crystal, space group, system, functional, remark, result, measured
chromium molybdenum oxide (Cr3MoO12), Pmm2, -, GGA-PBEsol, -, ΔHf -1.61 eV per atom, -
Na2SrGeS4, I-42m, -, BLYP+D3, -, calculated min. direct gap 2.570 eV, "Na2SrGeS4 (R3c): optical gap = 3.8 eV (at an unstated temperature, from the absorption edge)"
vanadium cobalt silicide (VCo2Si6), P-3m1, -, r²SCAN, -, ΔHf -0.29 eV per atom, -
gallium sulfide (GaS), P63/mmc, started as NiAs type, r²SCAN+D3(BJ), -, calculated density 4.789 g/cm3; avg. NN distance rNN 2.610 Å; lattice parameter a 3.560 Å; c 6.431 Å; shortest interatomic distance involving Ga 2.610 Å, "GaS (hexagonal (lamellar), P63/mmc): density = 3.86 g/cm³"
calcium aluminum hafnium oxide (CaAl2HfO6), R32, at 12 GPa, HSE, -, calculated min. direct gap 5.650 eV, -
BiSbSeTe2, C2/m, C2/m order with 56% unlike pairs, revPBE, doubtful: it includes the strain energy of another functional's geometry, ΔHf -0.20 eV per atom, -
gallium aluminum phosphide (GaAl2P3), Cc, +2.4% biaxial strain in the (010) plane, GGA-PBE, doubtful, effective mass of electrons 0.35 mₑ, -
beta-NiZn, Pm-3m, -, MACE-MPA-0 (machine-learned potential), -, V/N 12.1 Å^3/atom, volume = 12.30 Å³/atom (diffraction)
Ge5Si6C5, Cm, at 4 GPa, r²SCAN, -, DOS within ~0.4 eV of EF 0.110 states/eV per atom, -
Co2Pt3PdNi2, Pmm2, -3% biaxial strain in the (100) plane, revTPSS, -, DOS within ~0.2 eV of EF 1.122 states/eV per atom; spin polarization near EF -59.78 %; maximum local spin moment 1.966 μB, -
Na4H3F, P4/mmm, +0.75% shear strain between [110] and [001], PBEsol0, -, calculated bandgap energy 5.68 eV, -
SnMgO2, P4mm, -, PBE+D3(BJ), -, calculated bandgap energy 1.46 eV, -
intermetallic AlMoCo6, P4/mmm, -, PET-OMat-S (machine-learned potential), -, V/N 11.4 Å^3/atom, -
lead zirconium titanium oxide (Pb3Zr2TiO9), Amm2, -, r²SCAN, -, lattice parameter a 4.058 Å; unit cell dimension b 17.42 Å; c 5.922 Å; calculated density 7.901 g/cm3; avg. NN distance rNN 2.061 Å; d_min(Pb–first shell) 2.369 Å, -
intermetallic Sc2ZnPb, P4/mmm, -, GGA-PBE, -, ΔHf -0.34 eV per atom, -
ordered Ge0.75Si0.25, P-6m2, -, GGA-PBE, -, V/N 22.8 Å^3/atom, -
matlockite PbFCl, -, -, r²SCAN, -, calculated density 7.106 g/cm3; avg. NN distance rNN 2.719 Å; lattice parameter a 4.107 Å; c 7.251 Å; average of the 4 shortest interatomic distances from the Pb site 2.535 Å, "density = 7.05 g/cm³ (matlockite), a = 4.09, c = 7.21 Å (matlockite)"
ordered Hf0.5Zr0.5O2, P21/m, -, GGA-PBEsol, doubtful: it includes the strain energy of another functional's geometry, ΔHf -3.52 eV per atom, -
intermetallic Ag3Au3Bi2, Pm, at 1.5 GPa, LDA, -, V/N 19.1 Å^3/atom, -
cubic BAs, -, +3.38% shear strain between [001] and [110], GGA-PBEsol, -, static k value 10.0, -
InAlCO, P3m1, +2.4% biaxial strain in the (0001) plane, GGA-PBEsol, -, strain component in the direction normal to (0001) -2.220 %, -
intermetallic PbBi, P-6m2, -, SevenNet-0 (machine-learned potential), -, V/N 31.8 Å^3/atom, -
ordered TiW0.5Mo0.5Al6, I4/mmm, at 6 GPa, GGA-PBE, -, DOS within ~0.4 eV of EF 0.314 states/eV per atom, -
TaNb2AsO10, Pm, at 8 GPa, r²SCAN, -, V/N 12.7 Å^3/atom, -